Al(SeO4)F (C2/c)
functional: hybrid DFT (HSE06)
computed energy gap: 5.89 eV

VBe2C2 (P-3m1, no. 164)
functional: DFT (r2SCAN)
computed energy gap: 0.00 eV

MgAs2Se4 (C2/m, no. 12)
functional: hybrid DFT (HSE06)
computed energy gap: 1.22 eV

half-Heusler TiIrSb (F-43m, no. 216)
functional: optB86b-vdW
computed energy gap: 0.85 eV
measured: optical gap 2.4 eV (diffuse reflectance)

Cd2Si3Se8 (P-4)
functional: hybrid DFT (HSE06)
computed energy gap: 2.81 eV

carborundum (R-3, no. 148)
functional: GW (G0W0 from r2SCAN)
computed energy gap: 4.27 eV
measured: SiC (phase not stated): band gap 2.3 eV (298 K, one of two polymorphs)

Be2AuAlO4 (P-3m1)
functional: DFT (r2SCAN)
computed energy gap: 1.15 eV

Be2B3C2N7 (P1)
functional: hybrid DFT (HSE06)
computed energy gap: 5.60 eV

NaPt2Si2 (I4/mmm, no. 139)
functional: DFT (r2SCAN)
computed energy gap: 0.00 eV

K2ZnSiS4 (C2/c, no. 15)
functional: hybrid DFT (HSE06)
computed energy gap: 4.28 eV

HoCuO3 (Cmc21, no. 36), spin-restricted
functional: r2SCAN+U
remark: 4f levels left out
computed energy gap: 0.43 eV

KTP-type KGa(PO4)F
functional: hybrid DFT (HSE06)
computed energy gap: 6.46 eV

Y2WO6 (P2/c)
functional: hybrid DFT (HSE06)
computed energy gap: 4.86 eV

calcium monophosphide (P-62m, no. 189)
functional: hybrid DFT (HSE06)
computed energy gap: 1.00 eV

Rb2BaPb2UO9 (P-3c1)
functional: hybrid DFT (HSE06)
computed energy gap: 2.05 eV

Mg2Ga2(CN2)5 (P-1)
functional: r2SCANh
computed energy gap: 3.83 eV